With r2SCAN, we obtain for SiP (R3m, No. 160) an atomic volume of 21.4 Å³/atom. Experiment gives SiP (Cmc21) a volume of 20.64 Å³/atom (293 K, diffraction).